Computed values

intermetallic Ba2CuAu (P63/mmc, No. 194) (-1.5% strain applied along the [1-100] axis) was studied in r2SCAN meta-GGA, where its softest optical mode frequency at q = 0 (negative if unstable) equals 10.21 1/cm. Within r2SCAN+rVV10, intermetallic Pt7Ni (Fm-3m, No. 225) (remark: doubtful) is found to have a magnetic moment per atom of 0.4 Bohr magnetons per atom. Within r2SCAN meta-GGA, thallium scandium fluoride (TlScF6) (R-3, No. 148) (remark: without LO-TO splitting) is found to have a highest-frequency Γ mode without LO–TO splitting of 581 1/cm. cesium scandium aluminum telluride (Cs2ScAlTe4) (C2, No. 5) ((001) biaxial strain, ε = +2%) was studied in r2SCAN meta-GGA, where its V/N equals 45 Å³/atom. Within PBEsol+D3(BJ), intermetallic CaCu4Tl (F-43m, No. 216) is found to have a V/N of 15 Å³/atom. As measured, AgAlSe2 (I-42d) has a volume of 23.83 Å³/atom (diffraction). chalcopyrite silver aluminum diselenide (I-42d, No. 122) was studied in PET-OMAD-S (machine-learned potential), where its V/N equals 24 Å³/atom. In experiments on unstrained Ag2GeS3 (Cmc21), the smallest direct gap is 2.13 eV (powder, UV-vis diffuse reflectance). Within HSE03, Ag2GeS3 (Cc, No. 9) ((010) biaxial strain, ε = -1%) is found to have a theoretical minimum direct band gap of 1.457 eV. In2Al4P3As3 (P3m1, No. 156) was studied in GFN1-xTB (tight binding), where its C44 equals 16.69 GPa, its Poisson's ratio from the Hill-averaged bulk and shear moduli equals 0.347, its calculated Vickers hardness (empirical relation) equals 3.394 GPa, its longitudinal sound speed in the polycrystalline material equals 4.945 km s⁻¹, its v_t (polycrystal) equals 2.393 km s⁻¹ and its Debye temperature Θ_D from the average sound velocity equals 281.2 K. Within rVV10, Sn2PbGeSe2Te2 (Pm, No. 6) ((001) biaxial strain, ε = +0.8%) is found to have a strain energy E_s of 0.852 meV/atom and an average in-plane stress (tensile positive) of 0.535 GPa. ZrTiPtSe6 (P3m1) was studied in HSE06+D3(BJ), where its theoretical electronic band gap equals 0.0 eV. When BaPbO3 (C2/m) is measured, the volume is 15.47 Å³/atom (diffraction). cubic perovskite barium plumbate was studied in DFT (PBEsol), where its V/N equals 16 Å³/atom. Within r2SCAN meta-GGA, intermetallic W3Rh5 (Amm2, No. 38) is found to have a crystallographic density D_x of 15.42 g cm⁻³, an average nearest-neighbor distance of 2.696 Å, an a of 4.390 Å, a b of 5.465 Å, a cell length c of 9.568 Å and an average W-site bond length (12 nearest neighbors) of 2.730 Å. Within r2SCAN meta-GGA, Nb4Pt (Fmmm) is found to have a softest optical mode frequency at q = 0 (negative if unstable) of 52.46 1/cm. Within r2SCAN meta-GGA, CrB-type nickel monoboride (remark: without LO-TO splitting) is found to have a highest-frequency Γ mode without LO–TO splitting of 801 1/cm. intermetallic Mg3PtCu2 (P4/mmm, No. 123) was studied in r2SCAN meta-GGA, where its crystallographic density D_x equals 7.150 g cm⁻³, its average nearest-neighbor distance equals 2.705 Å, its a equals 3.120 Å, its cell length c equals 9.425 Å and its average Cu-site bond length (14 nearest neighbors) equals 2.886 Å. intermetallic Sc3ZrCu2 (P4/mmm, No. 123) was studied in r2SCAN meta-GGA, where its a equals 3.227 Å, its cell length c equals 11.07 Å, its crystallographic density D_x equals 5.086 g cm⁻³, its average nearest-neighbor distance equals 2.873 Å and its mean interatomic distance between zirconium and its 12 nearest neighbouring atoms equals 3.227 Å. In4AlP3Sb2 (Imm2, No. 44) was studied in B3PW91, where its theoretical electronic band gap equals 1.0 eV. calcium magnesium rhodium nitride (CaMg3Rh4N4) (I-42m, No. 121) was studied in TPSS, where its N(E) within ~0.4 eV of E_F equals 0.388 states/eV per atom. MgCN2 (R-3m) (-0.8% uniaxial strain along [11-20]) was studied in HSE06 hybrid DFT, where its theoretical minimum direct band gap equals 5.912 eV, its strain energy E_s equals 0.319 meV/atom and its uniaxial normal stress (compression negative) equals -1.058 GPa. Within GFN1-xTB (tight binding), Pb3ZnSeTe3 (Amm2, No. 38) (remark: doubtful: it relaxed to a cell whose proportions differ from the given one's by over 8%) is found to have a softest optical mode frequency at q = 0 (negative if unstable) of 39.37 1/cm. intermetallic TiV2Au (F-43m, No. 216) was studied in SevenNet-0 (machine-learned potential), where its softest optical mode frequency at q = 0 (negative if unstable) equals 69.92 1/cm. beta-barium fluorozirconate ((001) biaxial strain, ε = +1.5%) was studied in DD-r2SCANH, where its theoretical electronic band gap equals 11.9 eV. indium aluminum sulfide (InAlS3) (R3m, No. 160) was studied in vdW-DF2, where its CBM effective mass equals 0.19 mₑ. barium iron rhodium phosphide (BaFeRhP2) (I-4m2, No. 119) was studied in rev-vdW-DF2, where its theoretical electronic band gap equals 0.0 eV.